DFT results

Compound & Symmetry & expt. & Theory & Remark & Result \\
\hline
BaCaLu2O5 & Cmcm, No. 63 & - & HSE & - & formation enthalpy -3.26 eV/atom \\
V$_{3}$Li$_{4}$O$_{8}$ & No. 1 & - & r2SCAN+U & - & formation enthalpy -2.43 eV/atom \\
ZnBeMgAs$_{2}$ & No. 156 & - & r2SCAN+rVV10 & - & formation enthalpy -0.39 eV/atom \\
Ni$_{3}$Na$_{4}$Sb$_{2}$O$_{10}$ & No. 12 & - & r2SCAN+U & - & volume 11.4 Å3/atom \\
CoFe2RuO6 & R3 & - & r2SCAN+U & - & density 5.93 g cm⁻³; density of states at the Fermi energy 0.416 per eV per atom \\
SnPtPdTm & No. 216 & - & GGA-PBE & - & formation enthalpy -0.92 eV/atom \\
Mn$_{6}$NbTa$_{5}$C$_{2}$ & No. 109 & - & r²SCAN & - & maximum atomic magnetic moment μ$_{max}$ 3.19 μ_B; spontaneous magnetization 0.26 T; absolute spin polarisation at the Fermi level 12 %; energy by which FM order is favored over the best competing order -90 meV per magnetic atom \\
TiNiF$_{6}$ & No. 148 & - & r2SCAN+U & - & magnetization M 0.00 Bohr magnetons per atom \\
ZrTlF$_{6}$ & No. 148 & - & r²SCAN & - & density 4.82 g cm⁻³; signed distance to the hull of all other phases (positive above) 146 meV per atom; cohesive energy 4.78 eV/atom \\
MnBO$_{3}$ & No. 15 & - & a learned potential, Reuss's bound at 300 K, on a structure that the potential relaxed and DFT didn't & - & K$_{R}$ (300 K, MLIP) 156.1 GPa \\
TiNi6Al & P4/mmm & - & r²SCAN & the magnetic order is undecided & magnetization M 0.07 Bohr magnetons per atom \\
Cs$_{2}$NiO$_{4}$ & No. 15 & - & r2SCAN+U & - & maximum atomic magnetic moment μ$_{max}$ 0.78 μ_B; spontaneous magnetization 0.07 T; energy by which FM order is favored over the best competing order -2 meV per magnetic atom \\
Al$_{3}$Pd$_{2}$La & No. 191 & volume 18.51 Å³/atom (diffraction) & r²SCAN & - & volume 18.6 Å3/atom \\
Fe$_{5}$NaO$_{8}$ & No. 160 & - & r²SCAN & - & volume 10.8 Å3/atom \\
monoclinic GaTlS$_{2}$ & No. 15 & - & DD-RSH-CAM with spin-orbit coupling & - & calculated smallest vertical gap relative to the band gap E$_{g}$, both from DD-RSH-CAM 0.08 eV \\
BeCeLi$_{2}$O$_{4}$ & No. 121 & - & r²SCAN & - & volume 9.5 Å3/atom \\
Nb3Cl7 & Cm & Nb3Cl7 (Cmce): density 3.78 g/cm³ & r2SCAN+rVV10 & - & density 3.66 g cm⁻³; signed distance to the hull of all other phases (positive above) 77 meV per atom; cohesive energy 4.48 eV/atom \\
Ni$_{4}$Ti$_{3}$Sb$_{4}$ & No. 121 & - & r²SCAN & - & density 7.16 g cm⁻³; signed distance to the hull of all other phases (positive above) -130 meV per atom; cohesive energy 4.52 eV/atom \\
YCuAsH & P3m1 & - & GGA-PBE & - & magnetization M 0.00 Bohr magnetons per atom \\
HfS$_{2}$ & No. 186 & - & DD-RSH-CAM with spin-orbit coupling & - & calculated smallest vertical gap relative to the band gap E$_{g}$, both from DD-RSH-CAM 0.88 eV \\
LiCs$_{3}$BSe$_{4}$ & No. 2 & - & GGA-PBE & - & magnetization M 0.00 Bohr magnetons per atom \\
NaHP$_{2}$O$_{6}$ & No. 9 & - & r2SCAN, of the electrons alone & - & refractive index (RI) 1.474; linear birefringence 0.093 \\
MnWB & No. 189 & - & r²SCAN & - & maximum atomic magnetic moment μ$_{max}$ 1.91 μ_B; spontaneous magnetization 0.12 T; absolute spin polarisation at the Fermi level 18 %; energy by which FM order is favored over the best competing order -107 meV per magnetic atom \\
Mn4Co2ZnGa & C2 & - & r²SCAN & - & maximum atomic magnetic moment μ$_{max}$ 3.53 μ_B; spontaneous magnetization 0.00 T; absolute spin polarisation at the Fermi level 0.0 %; energy by which FM order is favored over the best competing order -112 meV per magnetic atom \\